PET-OMat-S+D3(BJ) (machine-learned potential) predicts that ferroelectric orthorhombic HfO2 (-1.5% [001] uniaxial strain) has a volume of 11.0 Å³ per atom. In the lab, unstrained HfO2 (P21/c) shows a volume of 11.53 Å³/atom (diffraction). PET-MAD-S 1.6 (machine-learned potential) predicts that W6NiGa (space group Pm-3, no. 200) (biaxially strained by +3.6% in the (110) plane) has an energy relative to the unstrained cell of 46.84 meV/atom and a mean in-plane stress, positive in tension of 13.69 GPa. DFT-PBEsol predicts that Pb2Si11C (space group Imm2, no. 44) has a volume of 20.5 Å³ per atom. PBE0 predicts that Al6PAs5 (space group R3) has an onset of strong absorption (10 per μm) of 4.217 eV, a reflectance at 589 nm of 23.05 %, a refractive index at 589 nm of 2.847, an extinction coefficient at 589 nm of 0.000, a refractive index at 193 nm of 2.587 and an extinction coefficient at 193 nm of 3.146. PET-OMAD-S (machine-learned potential) predicts that NbV5 (space group Cmmm, no. 65) (biaxially strained by -1% in the (001) plane) has an energy relative to the unstrained cell of 1.736 meV/atom and a mean in-plane stress, positive in tension of -2.057 GPa. r2SCAN+rVV10 predicts that Mg2CoZn3 (space group R-3m, no. 166) (+3.6% [11-20]/[1-100] shear strain) has a density of states within about 0.2 eV of the Fermi level of 0.478 states/eV per atom, an energy relative to the unstrained cell of 3.575 meV/atom and a shear stress of 2.122 GPa. DFT (r2SCAN) predicts that Au2CoGeS4 (space group Pmn21) (spins ferromagnetic) has a volume of 21.2 Å³ per atom. hybrid DFT (HSE06) gives Cs3NbO4 (space group Imm2, no. 44) (+1.5% biaxial strain in (001), no Poisson relaxation) a calculated smallest direct gap of 4.696 eV, an energy relative to the unstrained cell of 1.256 meV/atom and a mean in-plane stress, positive in tension of 0.637 GPa. DFT-PBEsol gives InGeBi (space group Cm, no. 8) (constrained to the InGeSb lattice) an elastic Debye temperature of 179.6 K. evGW0@r2SCAN predicts that tetragonal BiOBr (space group P4/nmm, no. 129) (biaxially strained by -4.5% in the (001) plane) has an onset of strong absorption (10 per μm) of 5.460 eV, a reflectance at 589 nm of 16.36 %, a refractive index at 589 nm of 2.358, an extinction coefficient at 589 nm of 0.000, a refractive index at 193 nm of 3.327 and an extinction coefficient at 193 nm of 1.672. When BiOBr (layered BiOBr, P4/nmm) is measured, the refractive index is 2.2 (nanostructure, at 1550 nm, in the basal plane, spectral ellipsometry). HSE12s predicts that PdAl2 (space group Fm-3m) (-1.5% biaxial strain in the (110) plane) has a calculated band gap of 0.00 eV. vdW-DF2 predicts that Mn2CoZnC (space group P4/mmm, no. 123) has a volume of 11.9 Å³ per atom.